Simulation summary

DFT-HSE06 predicts that CaIrRuSi2 (space group I-4m2) (on the lattice of CaIrRuGe2) has a calculated band gap of 0.00 eV. WC predicts that TiRh₅ (space group #65) (under uniaxial strain of +2% in the [001] direction, other dimensions fixed) has a calculated band gap of 0.00 eV. HLE16 predicts that ordered MgSiP₀.₅Sb₁.₅ (space group #5) has a calculated band gap of 1.27 eV. r2SCAN+rVV10 predicts that Zn₅Sn₃Se₈ (space group #166) has a calculated band gap of 0.00 eV. r2SCANh predicts that Sr₂MgBN₃ (space group #123) has a calculated band gap of 1.53 eV. MS2 predicts that L12 VIr₃ (at p = 6 GPa) has a calculated band gap of 0.00 eV. MS2 gives LiZrPtIn (space group #216) (+2% (001) biaxial strain) a calculated band gap of 1.00 eV. LDA (VWN) gives LiZrRuSb (space group F-43m) a calculated band gap of 1.18 eV. DFT-r2SCAN predicts that ordered W₀.₇₅Mo₀.₂₅C (space group #187) has a calculated band gap of 0.00 eV. PBEsol+U gives CdZn2SeTe2 (space group P2) (+2.4% uniaxial strain along [010]) (remark: doubtful: the gap is so narrow that the bands may be crossed or inverted) a calculated band gap of 0.04 eV. DFT-HSE06 predicts that β-Li₃Sb has a calculated band gap of 1.20 eV. Experimentally, it has a band gap of 1.25 eV (β). r2SCAN+rVV10 gives CaCd2Zn2Te5 (space group R3m) (+1.5% uniaxial strain along [0001]) a calculated band gap of 1.14 eV. LC-ωPBE gives Na₅NCl₂ (space group #166) a calculated band gap of 5.34 eV. WC predicts that MgHf₂Pt₂ (space group #71) has a calculated band gap of 0.00 eV. DFT-HSE06 predicts that BaSrMgB2O6 (space group Cm) has a calculated band gap of 6.36 eV. ωB97X predicts that ordered In₀.₅Al₀.₅P (space group #115) (+2% (001) biaxial strain) has a calculated band gap of 6.71 eV. Measurements on In0.5Al0.5P (alloy, F-43m) find a smallest direct gap of 2.61 eV (film, 6e+17 carriers per cm³, p-type cladding layer in laser structure, photoreflectance). HISS gives MnCoNiZn (space group #216) a calculated band gap of 0.00 eV. DFT-HSE06 predicts that CuScTe2 (space group R3m) has a calculated band gap of 0.98 eV. HSEsol+SOC predicts that normal spinel Zn₂SnO₄ (space group #227) (lattice fixed to that of Zn₂PbO₄) has a calculated band gap of 2.20 eV. HSE12 predicts that Ra4Sr2Se3S3 (space group C2) has a calculated band gap of 3.38 eV. rev-vdW-DF2 predicts that Co₃Ag₂Cu (space group #12) (lattice fixed to that of Co₃Ag₂Al) has a calculated band gap of 0.00 eV. HSE12s gives ordered Sr₂In₀.₅Ga₂.₅Si (space group #44) a calculated band gap of 0.00 eV. WC predicts that BiAlO₃ (space group #99) (at p = 10 GPa) has a calculated band gap of 1.67 eV. HSE06+D3(BJ) gives black P (remark: doubtful) a calculated band gap of 0.38 eV. Experiment gives it a band gap of 0.3 eV (A17). DFT-PBEsol predicts that W (+1.5% axial strain in the [110] direction) has a calculated band gap of 0.00 eV. Experiment gives unstrained W (Im-3m) a band gap of 0 eV (a metal, no gap). vdW-DF2 gives LiSc₂NbO₆ (space group #146) (+3% (0001) biaxial strain) a calculated band gap of 3.73 eV. DFT-HSE06 gives ordered Ge₀.₂₅Si₀.₇₅ (space group #115) a calculated band gap of 0.96 eV. evGW@r2SCAN predicts that VF₅ (space group #85) (at p = 3 GPa) has a calculated band gap of 9.22 eV. HISS gives SrAgSi (space group #194) a calculated band gap of 0.00 eV. DFT-HSE06 gives MgCdZn4Se2Te4 (space group C222) (+3.6% shear strain between [100] and [010]) a calculated band gap of 2.01 eV. PBEsol+U+SOC predicts that CoNiTe₂O₂ (space group #99) has a calculated band gap of 0.00 eV. DFT-HSE06 predicts that CsO (space group #64) (+0.75% axial strain in the [010] direction) has a calculated band gap of 3.27 eV.